Simulation summary

r²SCAN predicts that AuScSi (P-6m2) (-1% equibiaxial strain in (0001)) has an out-of-plane strain normal to (0001) of 0.784 %.
SevenNet-l3i5 (machine-learned potential) gives face-centered cubic niobium metal an atomic volume of 18.9 A^3/atom. As measured, Nb (Im-3m) has a volume of 18.07 Å³/atom (diffraction).
PBEsol predicts that ZnCs₄Cl₆ (Im-3m) (remark: without LO-TO splitting) has a top zone-centre optical mode of 204 cm-1.
PBE predicts that FeMnCs₂S₄ (Imm2) (remark: not the ground state) has a maximum spin magnetic moment on a single atom of 2.266 μB.
PBEsol gives SnGeO₄ (Cmmm) (-1.5% equibiaxial strain in (010)) an orientationally averaged effective hole mass (harmonic average) of 1.385 mₑ.
PBEsol gives Ta₂S₅ (Cmmm) an atomic volume of 23.8 A^3/atom.
PBEsol gives bcc Fe (Im-3m) (-3.6% uniaxial strain along [001], other dimensions held) an average DOS within approximately ±0.2 eV of the Fermi level of 0.947 states/eV per atom, an avg. Fermi velocity v_F of 4.264 10⁵ m/s, a degree of spin polarisation around E_F of 40.65 %, a maximum spin magnetic moment on a single atom of 2.029 μB, a strain energy E_s of 15.89 meV/atom and a σ (uniaxial, tension positive) of -13.17 GPa. Experimentally, unstrained Fe (bcc, Im-3m) has an ordered moment of 2.22 μB (for Fe, polarised neutron diffraction).
r²SCAN+rVV10 gives PbCdO₂ (P4/nmm) a CBM effective mass of 0.47 mₑ.